{"compound": "NaMgAs", "space_group": "P4/nmm, tetragonal", "method": "PBE+D3(BJ)", "remark": "without LO-TO splitting", "ω_max(Γ) [cm^-1]": 330}
{"compound": "Cu₂GaAlO₄", "space_group": "P3̄m1, trigonal", "system": "ε_biax = +1% in the (0001) plane", "method": "MACE-MPA-0 (machine-learned potential)", "remark": "without LO-TO splitting", "ω_max(Γ) [cm^-1]": 719}
{"compound": "tetragonal WSi2", "space_group": "I4/mmm", "expt.": "WSi2 (I4/mmm): highest zone-centre phonon = 450 cm⁻¹ (film, Raman scattering)", "method": "DFT-PBE", "remark": "without LO-TO splitting", "ω_max(Γ) [cm^-1]": 436}
{"compound": "SrPbSn₂O₆", "space_group": "Amm2, orthorhombic", "method": "MACE-MPA-0 (machine-learned potential)", "remark": "without LO-TO splitting", "ω_max(Γ) [cm^-1]": 682}
{"compound": "InGa2P3", "space_group": "P3m1", "system": "-1.2% biaxial strain in the (11-20) plane", "method": "DFT-PBE", "remark": "without LO-TO splitting", "ω_max(Γ) [cm^-1]": 366}
{"compound": "B2 YRh", "system": "under an applied pressure of 2 GPa", "method": "DFT (LDA)", "remark": "without LO-TO splitting", "ω_max(Γ) [cm^-1]": 153}
{"compound": "monoclinic sodium hydroxide", "space_group": "P2₁/m, monoclinic", "system": "-3% [100] uniaxial strain", "method": "DFT-PBE", "remark": "without LO-TO splitting", "ω_max(Γ) [cm^-1]": 3720}
{"compound": "WSeTe", "system": "sheet", "method": "DFT (LDA)", "remark": "without LO-TO splitting", "ω_max(Γ) [cm^-1]": 280}
{"compound": "ordered P₂Se₀.₅S₂.₅", "space_group": "Cm, monoclinic", "method": "PET-MAD-S 1.6+D3(BJ) (machine-learned potential)", "remark": "without LO-TO splitting", "ω_max(Γ) [cm^-1]": 459}
{"compound": "FeSe (iron(II) selenide)", "space_group": "P4/nmm, tetragonal", "system": "+1.5% [110] uniaxial strain", "method": "rev-vdW-DF2", "remark": "doubtful; without LO-TO splitting", "ω_max(Γ) [cm^-1]": 334}
{"compound": "CdZn3S3Se", "space_group": "R3m", "system": "+3% biaxial strain in the (0001) plane", "method": "DFT-PBEsol", "remark": "without LO-TO splitting", "ω_max(Γ) [cm^-1]": 286}
{"compound": "K₂PbCdCl₆", "space_group": "P4/mmm, tetragonal", "method": "DFT-PBEsol", "remark": "without LO-TO splitting", "ω_max(Γ) [cm^-1]": 271}
{"compound": "tetragonal lanthanum dicarbide", "system": "under an applied pressure of 4 GPa", "method": "DFT-PBE", "remark": "without LO-TO splitting", "ω_max(Γ) [cm^-1]": 1656}
{"compound": "BAs", "space_group": "P63/mmc", "expt.": "BAs (zinc blende, F-43m): highest zone-centre phonon = 697.7 cm⁻¹ (single crystal, Raman spectroscopy)", "method": "rVV10", "remark": "without LO-TO splitting", "ω_max(Γ) [cm^-1]": 808}
{"compound": "Sb₂Os₂O₇", "space_group": "Fd3̄m, cubic", "method": "SevenNet-0 (machine-learned potential)", "remark": "without LO-TO splitting", "ω_max(Γ) [cm^-1]": 638}
{"compound": "TiO₂ (titania)", "space_group": "P3₂21, trigonal", "expt.": "TiO2 (rutile, P42/mnm): highest zone-centre phonon = 826 cm⁻¹ (B2g, highest Raman-active mode)", "method": "DFT-PBEsol", "remark": "without LO-TO splitting", "ω_max(Γ) [cm^-1]": 975}